Computed values

Calculations on lithium radium barium hydride (Li₂RaBaH₆) [#123] with r²SCAN yield a ΔH_f of -0.59 eV atom⁻¹. With r²SCAN, we obtain for ZnV₄Ge₂Si [#140] a ΔH_f of -0.38 eV atom⁻¹. Calculations on Sn2P2Se6 [P21/c] with r2SCAN+rVV10 yield a ΔH_f of -0.29 eV atom⁻¹. Calculations on LaTeI [#59] with rev-vdW-DF2 yield a ΔH_f of -1.51 eV atom⁻¹. Calculations on NaSrRhSi [P4/nmm] with r2SCAN+rVV10 yield a ΔH_f of -0.63 eV atom⁻¹. Experiment gives LaRh (Cmcm) a formation enthalpy of -113 kJ/mol (298 K, high temperature calorimetry). With r²SCAN, we obtain for LaRh intermetallic [#63] a ΔH_f of -0.77 eV atom⁻¹. Experiment gives K3Sb (P63/mmc) a formation enthalpy of -180 kJ/mol (298 K, thermochemical tables). With r2SCAN+rVV10, we obtain for cubic K₃Sb a ΔH_f of -0.55 eV atom⁻¹. Calculations on potassium platinum silicide (KPt₂Si) [#164] with r²SCAN yield a ΔH_f of -0.40 eV atom⁻¹. Calculations on niobium molybdenum oxide (Nb₂Mo₃O₁₄) [#8] with r2SCAN+rVV10 yield a ΔH_f of -2.37 eV atom⁻¹. Calculations on NbSe₂Br₂ [#2] with HSE06+D3 yield a ΔH_f of -0.86 eV atom⁻¹. Calculations on BaSc₂Sn₂ intermetallic [#139] with r²SCAN yield a ΔH_f of -0.69 eV atom⁻¹. With r²SCAN, we obtain for PuNiSi3 [P2/m] a ΔH_f of -0.59 eV atom⁻¹. Calculations on TiInSeBr₅ [#3] with r2SCAN+rVV10 yield a ΔH_f of -1.13 eV atom⁻¹. With r2SCAN+D4, we obtain for TaSeS [P3m1] a ΔH_f of -1.04 eV atom⁻¹. Calculations on sodium bismuth sulfide (NaBiS₂) [#166] with r²SCAN yield a ΔH_f of -0.88 eV atom⁻¹. With r²SCAN, we obtain for CdSrP₂O₇ [#14] a ΔH_f of -2.58 eV atom⁻¹. Calculations on LaNiAlGe2 [I4mm] with r²SCAN yield a ΔH_f of -0.64 eV atom⁻¹. Calculations on Pt₂InSn intermetallic [#59] with r²SCAN yield a ΔH_f of -0.63 eV atom⁻¹. With r2SCAN+U, we obtain for MnBaSbO₆ [#149] a ΔH_f of -1.98 eV atom⁻¹. Calculations on Rh₂LaB₂C [#139] with r²SCAN yield a ΔH_f of -0.67 eV atom⁻¹. Calculations on calcium rhodium silicide (CaRhSi) [#198] with r²SCAN yield a ΔH_f of -0.78 eV atom⁻¹. Calculations on sodium copper niobium sulfide (NaCuNb₂S₄) [#166] with r²SCAN yield a ΔH_f of -1.18 eV atom⁻¹. With r2SCAN+U, we obtain for GaFeO₂Cl₂ [#4] a ΔH_f of -1.56 eV atom⁻¹. Calculations on CsNa3TiO4 [Cmcm] with r²SCAN yield a ΔH_f of -2.20 eV atom⁻¹.